First-principles data

Crystal  Symmetry  System  Theory  Cell volume per atom [Å3/atom]  measured
wurtzite ZnTe  P63mc  -  PET-MAD-S 1.6+D3(BJ) (machine-learned potential)  28.0  volume = 27.59 Å³/atom (diffraction)
Y₅Si₂O₁₂  C2/m  -  SevenNet-0 (machine-learned potential)  12.5  -
Zr2Ag  Immm  -  HSE  21.4  Zr2Ag (I4/mmm): volume = 21.08 Å³/atom (diffraction)
calcium lead hafnium oxide (CaPbHf₂O₆)  Imm2  -  PET-OMAD-S (machine-learned potential)  13.2  -
BaAg4As2  R-3m  -  GGA-PBEsol  21.2  -
Ir3Cu  Pmmm  -  rMS-RPBEl  13.4  -
AuAg₃In₂ intermetallic  Pm  -  DFT-LDA  17.9  -
Ca2MgS3  P-3m1  -  DFT-LDA  20.0  -
orthorhombic NiGe  -  -0.8% biaxial strain in the (010) plane  r²SCAN  13.2  unstrained NiGe (Pnma): volume = 13.40 Å³/atom (diffraction)
LuScO4  Cm  -  r²SCAN  11.4  -
chromium nickel oxide (CrNiO₃)  R-3  -  MS1  9.5  -
SrAl₂PtPb intermetallic  Fmm2  -  HSE  22.9  -
GaAgGeSe₄  I-4  -1.2% uniaxial strain along [100]  PET-OMat-S (machine-learned potential)  26.3  -
MgCuAgSiSe₄  I-4  -  SCAN0  23.2  -
SiSn  R3m  -  PET-OMAD-S (machine-learned potential)  26.9  -
TiSi₃C₄  P-4m2  -  GFN1-xTB (tight binding)  11.3  -